Simulation summary

- Sn3O4 in No. 14: G0W0 from r2SCAN calculated G0W0 band gap 3.06 eV [lab value: Sn3O4 (P21/c): band gap = 2.46 eV (powder, nanostructure, UV-vis diffuse reflectance)]
- BaBON in No. 161: G0W0 from r2SCAN calculated G0W0 band gap 4.81 eV
- RbNa2In(PO4)2 in No. 147: G0W0 from r2SCAN calculated G0W0 band gap 7.28 eV
- AlV(P2O7)2 in No. 4: G0W0 from r2SCAN calculated G0W0 band gap 3.29 eV
- Na3(CO3)F in No. 167: G0W0 from r2SCAN calculated G0W0 band gap 8.71 eV
- Cs4Na3CaSbTe3 in No. 129: G0W0 from r2SCAN calculated G0W0 band gap 2.94 eV
- Ba2Sr2O(O2)3 in No. 51: G0W0 from r2SCAN calculated G0W0 band gap 5.60 eV
- TlGa2(BO3)3 in No. 190: G0W0 from r2SCAN calculated G0W0 band gap 4.39 eV
- Li8Zn4GaGe2VS16 in No. 82: G0W0 from r2SCAN calculated G0W0 band gap 2.80 eV
- LaAcN2 in Pna21, atoms: as cut: G0W0 from r2SCAN calculated G0W0 band gap 1.58 eV
- HgGaS2Cl in No. 58: G0W0 from r2SCAN calculated G0W0 band gap 2.47 eV
- Rb6ZnAs2Te in R-3m: G0W0 from r2SCAN calculated G0W0 band gap 2.03 eV